DFT results

Task: estimate the DFT (r2SCAN) result for body-centered cubic vanadium metal (under uniaxial strain of +1% in the [001] direction) (remark: doubtful).
Answer: electrical resistivity at 300 K 30.2 μΩ·cm
Measurements on unstrained V (Im-3m) find a resistivity of 20 μΩ cm (293 K).

Q: What does PET-MAD-S 1.6 (machine-learned potential) give for SnSi5 [I-4m2] (-3% biaxial strain in the (001) plane)?
A: The volume per atom is 21.6 Å^3/atom.

Q: What does DFT (r2SCAN) give for RuW2MoC4 [Pmm2]?
A: The Debye temperature Θ$_{D}$ from the average sound velocity is 679.4 K.

Task: estimate the DFT (PBEsol) result for matlockite-type BaFCl [P4/nmm] (under 6 GPa).
Answer: volume per atom 20.6 Å^3/atom
Measurements on BaFCl (P4/nmm) at ambient pressure find a volume of 23.56 Å³/atom (diffraction).

Q: What does PET-OMat-S (machine-learned potential) give for GaAlN$_{2}$ [P4/mmm] (under uniaxial strain of -2% in the [001] direction)?
A: The elastic strain energy is 2.918 meV per atom and the σ (uniaxial, tension positive) is -5.354 GPa.

Task: estimate the DFT (r2SCAN) result for B2 YMg [Pm-3m].
Answer: formation enthalpy -0.13 eV atom⁻¹
In the lab, it shows a formation enthalpy of -25.2 kJ/mol (powder).

Task: estimate the DFT (r2SCAN) result for vacancy-ordered double perovskite Rb2PtCl6 [Fm-3m].
Answer: density ρ 3.884 g/cc, average nearest-neighbor distance 2.600 Å, unit-cell parameter a 9.965 Å and Pt-site bond length averaged over the 6 nearest neighbours 2.335 Å
In experiments on Rb2PtCl6 (Fm-3m), the density is 3.86 g/cm³ and a = 9.901 Å (cubic).

Task: estimate the DFT (PBEsol) result for Cs$_{2}$KLa$_{3}$S$_{6}$ [C2/m] (remark: doubtful).
Answer: effective mass of electrons 0.60 mₑ